Crystal, Space group, Case, expt., Method, Remark, Result
Ba2MgB2S6, C2/m, "(100) surface, 5.0 Å film", -, DFT-HSE06, -, surface energy 0.44 J/m²
GaInAg₂Au₈, C2/m, -, -, GAM, doubtful: it includes the strain energy of another functional's geometry, energy of mixing from Au4AgGa and Au4AgIn in the Cmmm structure 3.243 meV/atom
LiTaO3, P-1, "S substituting for O (site 2 of 3), 1 in 18", undoped LiTaO3 (R3c): band gap = 4.71 eV (UV absorption edge), DFT-HSE06, -, theoretical widest gap near the Fermi level 4.716 eV; theoretical gap between filled and empty levels 4.716 eV
InScN₂, Pmma, "As atom occupying a N lattice site (next to 5 In and 1 Sc), 1 in 16", -, B3PW91, -, theoretical widest gap near the Fermi level 1.555 eV; theoretical gap between filled and empty levels 1.555 eV
CuNiLa₂Ge₂, P6̄m2, -, -, DFT-r2SCAN, -, lattice constant a 4.199 Å; lattice constant c 8.529 Å
SnCd₂Se₄, I4̄, "Al atom occupying a Sn lattice site, 1 in 5", -, DFT-HSE06, -, theoretical widest gap near the Fermi level 1.758 eV; theoretical gap between filled and empty levels 0.000 eV
Ga₅InSr₃Ba₂, P6̄m2, -, -, vdW-DF3-opt2, -, density of states within about 0.4 eV of the Fermi level 0.592 states/eV per atom
Rh₂SrAs₂(110) slab, P2₁/c, 7.8 Å film, -, DFT-HSE06, -, work function 4.25 eV
BiLaTe, P4/nmm, -, -, DFT-HSE06, -, theoretical gap between filled and empty levels 0.146 eV
CsCl-type cobalt monosilicide, Pm3̄m, "Au atom occupying a Co lattice site, 3.7% Au", -, DFT-r2SCAN, -, lattice constant a 2.782 Å; mean distance from the doped site to its 8 nearest neighbours 2.532 Å; change in volume per atom 2.047 %
SnAg₈, I4/mmm, -, -, r²SCAN+SOC, doubtful: it includes the strain energy of another functional's geometry, energy of formation 0.02 eV per atom
AlNiPtMg, F4̄3m, -, -, SevenNet-0 (machine-learned potential), without LO-TO splitting, top optical phonon 268 cm⁻¹